crystal & space group & system & method & remark & result & lab value \\
\hline
beta1-potassium hexafluorouranate(IV) & - & - & SevenNet-0 (machine-learned potential) & - & volume 16.1 Å³/atom & volume 15.49 Å³/atom (diffraction) \\
Cr3Si-type NiV3 & - & - & PET-OMat-S (machine-learned potential) & - & volume 12.7 Å³/atom & - \\
hexagonal In9Ir2Sr & P6/mmm, no. 191 & neutral indium-site vacancy (10-fold site), 36-atom cell & r²SCAN+D3(BJ)-ATM+SOC & - & density of states within about 0.4 eV of the Fermi level 0.261 states/eV per atom & - \\
In3Ga3AlP7 & R3m & Cd substituting for In (site 3 of 3), 1 in 9 & TASK & doubtful: the moment doesn't fit the electron count, so bands are partly filled on this k-mesh & net spin moment of the cell 0.554 μB; largest spin moment on one atom 0.052 μB & - \\
monoclinic GaPt2Zr2 & C2/c, no. 15 & (010) facet, 5.6 Å film & r²SCAN+SOC & - & work function 3.79 eV & - \\
D019 Ti3Sn & P63/mmc & Ga substituting for Sn, 1 in 6 & WC & - & density of states within about 0.4 eV of the Fermi level 1.208 states/eV per atom & - \\
rhombohedral YLaS2 & R-3m, no. 166 & (11-20) facet, 3.9 Å film & PBEsol & - & surface energy 1.17 J/m2 & - \\
Nb2CrFe3 & R-3m & - & HSE06 & - & density of states within about 0.4 eV of the Fermi level 0.843 states/eV per atom & - \\